Calculated properties

1. Au3PdSn4 in P2/m: WC calculated band gap 0.00 eV
2. Mg4SeTe3 in P3m1: DFT-LDA calculated band gap 1.75 eV
3. NbNO in I41md, +2% axial strain in the [110] direction: HSE06@PBE calculated band gap 2.43 eV [experiment: NbNO (P21/c): optical gap 2.1 eV (at an unstated temperature, on a film)]
4. KCl: GW (G0W0 from LDA) calculated band gap 8.12 eV [experiment: band gap 8.5 eV (NaCl structure, approximate value)]
5. Ba2InGaO4F2 in I4/mmm: HSE06 hybrid DFT calculated band gap 3.31 eV
6. Cd4Se3Te in P3m1, -2.4% biaxial strain in the (0001) plane: HSE06 hybrid DFT calculated band gap 0.77 eV
7. NiPtAg2Cu4 in P4/mmm: GGA-PBE calculated band gap 0.00 eV
8. InBSb2 in P3m1, at 1.5 GPa: GGA-PBEsol calculated band gap 0.00 eV
9. BaSnS2 in P21/c: HSE06@PBE calculated band gap 2.29 eV [experiment: band gap 2.4 eV (monoclinic)]
10. Y5InN6 in C2/m: GGA-PBEsol calculated band gap 0.79 eV
11. PbO, 2D sheet, biaxially strained in plane by +3%: PBE0 calculated band gap 3.86 eV
12. cubic AlN in F-43m: GGA-PBE calculated band gap 3.32 eV [experiment: band gap 5.34 eV (zinc blende, indirect)]
13. wurtzite HgS: HSE06 hybrid DFT calculated band gap 0.41 eV [experiment: HgS (red HgS, P3121): band gap 2.1 eV]
14. Na4SiO4 in P-1, -3% uniaxial strain along [010], other dimensions held: GGA-PBE calculated band gap 3.32 eV
15. InAlP2 in P3m1, same cell size and shape as GaAlP2: GGA-PBE calculated band gap 1.36 eV [experiment: Al0.5In0.5P (alloy, F-43m): smallest direct gap 2.61 eV (film, 6e+17 carriers per cm³, p-type cladding layer in laser structure, photoreflectance)]
16. W3MoSe6Te2 in Pmm2, +1% uniaxial strain along [001]: GGA-PBEsol calculated band gap 0.72 eV